Calculated properties

| Formula | Space group | Case | Theory | Remark | Result |
|---|---|---|---|---|---|
| TlCu2PSe3 | P213 | - | hybrid DFT (HSE06) | - | theoretical band gap 1.82 eV |
| langasite-type strontium gallium germanate | - | - | derived from HSE06, and from the study of self-trapping (r2SCAN, with the carrier's self-interaction removed) | - | theoretical band gap less the depth of the self-trapped hole's level 2.39 eV |
| Hf₆PaGdO₁₆ | No. 1 | - | DFT (r2SCAN) | the magnetic order is undecided | largest atomic moment 6.81 μB; magnetisation 0.28 T; lead of parallel spins over the best other order 0.0 meV per magnetic atom |
| Hg₂AgBa₂CsTe₂Se₂F₂ | No. 8 | (061) surface | r2SCAN+rVV10 | perhaps lowered by a distortion | surface energy 0.47 J/m² |
| LuScSb2 | R-3m | - | r2SCAN+rVV10 | - | density 7.26 g/cm³; energy above competing phases 4 meV/atom; cohesive energy 4.75 eV/atom; states at Fermi level 0.13 per eV per atom |
| Cs₂GeSb₂ | No. 72 | - | the study of doping limits (r2SCAN, against HSE06's band edges) | - | p-type doping limit above the valence-band top -0.47 eV; n-type doping limit below the conduction-band bottom -0.39 eV |
| VAl₂O₄ | No. 91 | (001) surface | r2SCAN+U | may be polar | surface energy 1.90 J/m² |
| Al₃Rh₄Mo₂₃ | No. 123 | - | DFT (r2SCAN) | - | shear modulus 110 GPa; Young's modulus 289 GPa |
| orthorhombic calcium silicon nitride | - | - | an estimate of Ce³⁺'s light (PBEsol ΔSCF and a learned potential's force constants, scaled to measurement) | - | estimated energy of Ce³⁺'s 5d-4f emission 1.96 eV |
| Cu₂BaSi₂ | No. 139 | (102) surface | DFT (r2SCAN) | - | surface energy 0.77 J/m² |
| CuNi₃N | No. 221 | elements: metals | DFT (r2SCAN) | - | energy of the cheapest swap of two unlike atoms 0.84 eV |
| PdHf7O16 | P1 | (02-3) surface | DFT (r2SCAN) | may be polar | surface energy 1.53 J/m² |
| NiGeTeO₆ | No. 163 | - | r2SCAN+U | - | theoretical least direct gap 3.29 eV; theoretical band gap with spin-orbit coupling 2.92 eV |
| TiSc₃C₂ | No. 164 | - | DFT (r2SCAN) | the magnetic order is undecided | magnetic moment 0.00 μB per atom |
| MgInAsTe | P3m1 | - | r2SCAN+rVV10 | - | volume 30.6 Å³ per atom |
| CuYTe₂ | No. 156 | - | r2SCAN+rVV10 | - | volume 27.8 Å³ per atom |